Bi2O2S (Pnnm)
functional: r²SCAN+rVV10
mean atomic volume: 17.7 A^3/atom

CsBeF3 (Pnma)
functional: HSE06+D3
mean atomic volume: 17.9 A^3/atom
lab value: volume = 18.54 Å³/atom (diffraction)

L12 Rh3Sc
functional: r²SCAN
mean atomic volume: 14.8 A^3/atom
lab value: volume = 14.93 Å³/atom (diffraction)

calcium silver tin sulfide (CaAg2SnS4) (I-42m)
functional: r²SCAN+rVV10
mean atomic volume: 25.1 A^3/atom

CsYHgSe3 (Cmcm)
functional: HSEsol
mean atomic volume: 30.6 A^3/atom
lab value: volume = 30.65 Å³/atom (153 K, diffraction)

BaCaF4 (Cmc21)
functional: r²SCAN+rVV10
mean atomic volume: 17.2 A^3/atom

bismuth indium selenide (BiIn2Se3) (Immm)
functional: r²SCAN+rVV10
mean atomic volume: 26.6 A^3/atom

calcium yttrium oxide (Ca2YO3) (Immm)
functional: r²SCAN
mean atomic volume: 13.7 A^3/atom

clinopyroxene MgGeO3
functional: r²SCAN
mean atomic volume: 10.9 A^3/atom
lab value: volume = 10.88 Å³/atom (293 K, diffraction)

delafossite NbCuN2
functional: r²SCANh
mean atomic volume: 12.3 A^3/atom

Cr2SiO4 (Fddd)
functional: r²SCANh
mean atomic volume: 10.9 A^3/atom
lab value: volume = 10.89 Å³/atom (diffraction)

double perovskite ScCa2SbO6
functional: HSE06
mean atomic volume: 12.1 A^3/atom